Calculated properties

DFT (r2SCAN) run on Ba₂UMnS₆ (barium uranium manganese sulfide) (Fm3̄m, cubic) finished: largest local spin magnetic moment μ_spin = 4.160 μ_B, Poisson's ratio (Voigt–Reuss–Hill average) = 0.295, polycrystalline longitudinal elastic wave velocity vl = 4.471 km s⁻¹, shear sound speed (polycrystalline) = 2.412 km s⁻¹, Debye temperature derived from elastic moduli = 274.1 K
HSEsol run on NpCl₃ (neptunium chloride) (P6₃/m, hexagonal), (0001) slab, 8.4 Å film finished: largest local spin magnetic moment μ_spin = 3.927 μ_B
hybrid DFT (HSE06) run on Gd₂Te₃ (gadolinium telluride) (Pnma, orthorhombic) finished: largest local spin magnetic moment μ_spin = 6.896 μ_B
DFT (r2SCAN) run on Cs₂TlTiCl₆ (cesium thallium titanium chloride) (Fm3̄m, cubic), Ru on the Ti site, 1 in 4 finished: largest local spin magnetic moment μ_spin = 0.734 μ_B
HSE03 run on MgNi₃F₈ (magnesium nickel fluoride) (R3̄m, rhombohedral), 2D form, 2 layers finished: largest local spin magnetic moment μ_spin = 1.782 μ_B
DFT (PBEsol) run on quartz (SiO₂) (P3₂21, trigonal), Nb on the Si site, 1 in 9 (remark: doubtful: differences from other cells or methods may come from unequal k-meshes, smearings or other settings) finished: largest local spin magnetic moment μ_spin = 0.428 μ_B
DFT (PBEsol) run on Ti-Rh-Al compound TiRh₂Al₃, (110) slab, about 8 Å thick (on the ordered crystal's own axes), with Ru for the outermost Al (remark: doubtful) finished: largest local spin magnetic moment μ_spin = 0.871 μ_B
DFT (r2SCAN) run on CsReF₆ (cesium rhenium fluoride) (R3̄, rhombohedral) finished: largest local spin magnetic moment μ_spin = 1.680 μ_B
TM run on SrRuCoO₆ (strontium ruthenium cobalt oxide) (P312, trigonal) finished: largest local spin magnetic moment μ_spin = 0.851 μ_B
DFT (r2SCAN) run on Cs₂CuMnCl₆ (cesium copper manganese chloride) (I4/mmm, tetragonal), (100) slab, 10.8 Å film finished: largest local spin magnetic moment μ_spin = 4.272 μ_B
rVV10 run on BaRh2F12 (P-1) finished: largest local spin magnetic moment μ_spin = 0.988 μ_B
mBEEF run on NaMnBi (P4/nmm) finished: largest local spin magnetic moment μ_spin = 4.109 μ_B; vs experimental value: ordered moment = 4.58 μB (PbFCl type, for Mn, extrapolated to 0 K)
AM05 run on MgSnFeF₆ (magnesium tin iron fluoride) (C2, monoclinic), (100) slab, 5.3 Å film finished: largest local spin magnetic moment μ_spin = 3.622 μ_B
HSE12s run on 1T-Li₂NiO₂ finished: largest local spin magnetic moment μ_spin = 1.755 μ_B
DFT (PBEsol) run on UPd₂S₄ (uranium palladium sulfide) (C2/c, monoclinic) (remark: doubtful: the moment doesn't fit the electron count, so bands are partly filled on this k-mesh) finished: largest local spin magnetic moment μ_spin = 1.847 μ_B
r²SCAN+rVV10 run on Bi₂Fe₄O₉ (bismuth iron oxide) (Pbam, orthorhombic) (remark: not the ground state) finished: largest local spin magnetic moment μ_spin = 4.079 μ_B; vs experimental value: ordered moment = 3.73 μB (single crystal, for Fe, 15 K, single-crystal neutron diffraction)
r²SCAN+rVV10 run on VSe₂ (vanadium selenide) (P6̄m2, hexagonal) finished: largest local spin magnetic moment μ_spin = 1.120 μ_B
r²SCAN+rVV10 run on Li3SbNi2O6 (C2/m) finished: largest local spin magnetic moment μ_spin = 1.663 μ_B; vs experimental value: ordered moment = 1.62 μB (for Ni, low-temperature neutron powder diffraction)
HSEsol run on SrLaCoH₆ (strontium lanthanum cobalt hydride) (F4̄3m, cubic) (remark: doubtful) finished: largest local spin magnetic moment μ_spin = 1.417 μ_B
optB86b-vdW run on Na₂NiPbO₄ (sodium nickel lead oxide) (P2/m, monoclinic) finished: largest local spin magnetic moment μ_spin = 1.527 μ_B
r²SCAN+D3(BJ) run on Fr4IrO4 (C2/m) (remark: not the ground state) finished: largest local spin magnetic moment μ_spin = 1.356 μ_B
HSEsol run on Sr₂FeNiO₆ (strontium iron nickel oxide) (Fm3̄m, cubic), neutral Fe-on-Ni antisite, 40-atom cell finished: largest local spin magnetic moment μ_spin = 3.320 μ_B
sX-LDA run on K2NiF4 (I4/mmm), (001) surface, 13.0 Å film (remark: not the ground state) finished: largest local spin magnetic moment μ_spin = 1.858 μ_B
optPBE-vdW run on ilmenite CoMnO₃ finished: largest local spin magnetic moment μ_spin = 2.543 μ_B
HISS run on HCoOCl (P63mc), (11-20) surface, 6.6 Å film finished: largest local spin magnetic moment μ_spin = 2.671 μ_B
AM05 run on ordered Ba₀.₅Sr₀.₂₅Ca₀.₂₅S (P2/m, monoclinic), As on the S site (next to 3 Ba, 1 Ca and 2 Sr), 1 in 16 (remark: doubtful: differences from other cells or methods may come from unequal k-meshes, smearings or other settings) finished: largest local spin magnetic moment μ_spin = 0.312 μ_B
r²SCAN+SOC run on YIr2O6 (P-31m) (remark: not the ground state) finished: largest local spin magnetic moment μ_spin = 0.772 μ_B, largest single-atom μ_orb (magnitude) = 0.217 μ_B
revTPSS run on Cs₂MgCrH₆ (cesium magnesium chromium hydride) (P3̄m1, trigonal) finished: largest local spin magnetic moment μ_spin = 1.944 μ_B
r²SCAN+rVV10 run on CsMnBiCl₆ (cesium manganese bismuth chloride) (P312, trigonal), (112̄0) slab, 3.4 Å film finished: largest local spin magnetic moment μ_spin = 4.392 μ_B
GAM run on CoGeO₃ (C2/c, monoclinic) finished: largest local spin magnetic moment μ_spin = 2.626 μ_B; vs experimental value: ordered moment = 4.39 μB (single crystal, for Co, 3 K, single-crystal neutron diffraction)
hybrid DFT (HSE06) run on BaRhF₆ (barium rhodium fluoride) (R3̄m, rhombohedral) finished: largest local spin magnetic moment μ_spin = 0.792 μ_B
HLE16 run on MgV4S8 (F-43m), (001) surface, 4.9 Å film finished: largest local spin magnetic moment μ_spin = 2.178 μ_B